Computed values

trigonal Hf₅SSe₉ in P3m1, No. 156 was studied in rVV10, where its V/N equals 25 Å³/atom.

Experiment gives NiTe2 (P-3m1) a volume of 22.94 Å³/atom (diffraction). hexagonal NiTe₂ (nickel ditelluride) in P6₃/mmc, No. 194 was studied in r²SCAN+rVV10, where its V/N equals 24 Å³/atom.

Ru3RhCo3 in R3m was studied in r²SCAN, where its density of states within about 0.2 eV of the Fermi energy equals 1.002 states/eV per atom, its near-E_F spin polarization equals -13.22 % and its maximum local spin moment equals 2.045 Bohr magnetons.

trigonal CoAg₃C₆N₆ in P3̄1m, No. 162 was studied in MS1, where its theoretical bandgap equals 3.4 eV.

orthorhombic CsInZnSe₂ in Cmme, No. 67 was studied in GGA-PBEsol (remark: without LO-TO splitting), where its highest optical phonon frequency at Γ equals 214 cm^-1.

cubic Ni₈N in Fm3̄m, No. 225 (+1.5% uniaxial strain along [001]) was studied in HSE (remark: doubtful: the run may have ended in a false, metastable or unconverged electronic or spin state), where its maximum local spin moment equals 1.009 Bohr magnetons.

rhombohedral WMn₃Te₈ in R3̄m, No. 166 was studied in rev-vdW-DF2, where its V/N equals 26 Å³/atom.

monoclinic Ba₄RuAu in C2/m, No. 12 was studied in HSE, where its theoretical bandgap equals 0.0 eV.

Within r²SCAN, CsCl-type ruthenium monosilicide in Pm3̄m, No. 221 is found to have a V/N of 12 Å³/atom.

tetragonal VCrNi₁₂In₂ in I4/mmm, No. 139 was studied in r²SCAN, where its ΔE_f equals -0.1 eV per atom.

Within r²SCAN50, tetragonal Ga₂Al₂NAs₃ in P4̄m2, No. 115 is found to have a V/N of 19 Å³/atom.

rhombohedral Sb₂Te₃ (antimony(III) telluride) in R3̄c, No. 167 (+2% uniaxial strain along [1-100], other dimensions held) was studied in r²SCANh, where its strain energy equals -4.565 meV/atom and its uniaxial stress σ (positive in tension) equals -0.425 GPa.

rhombohedral Sc₂AsTe in R3̄m, No. 166 (+2% uniaxial strain along [11-20]) was studied in LDA, where its V/N equals 22 Å³/atom.

Within MACE-MPA-0 (machine-learned potential), trigonal YLuSc₂O₆ in P3̄m1, No. 164 is found to have a K_0 of 145 GPa.

hexagonal MoTaS₄ in P6̄m2, No. 187 (-1% uniaxial strain along [0001]) was studied in r²SCAN-L, where its density of states within about 0.2 eV of the Fermi energy equals 0.413 states/eV per atom.

Within GGA-PBEsol, cubic HfSiO₄ (hafnium silicate) in F4̄3m, No. 216 (+1.2% uniaxial strain along [110]) is found to have a strain energy of 0.622 meV/atom and a uniaxial stress σ (positive in tension) of 0.780 GPa.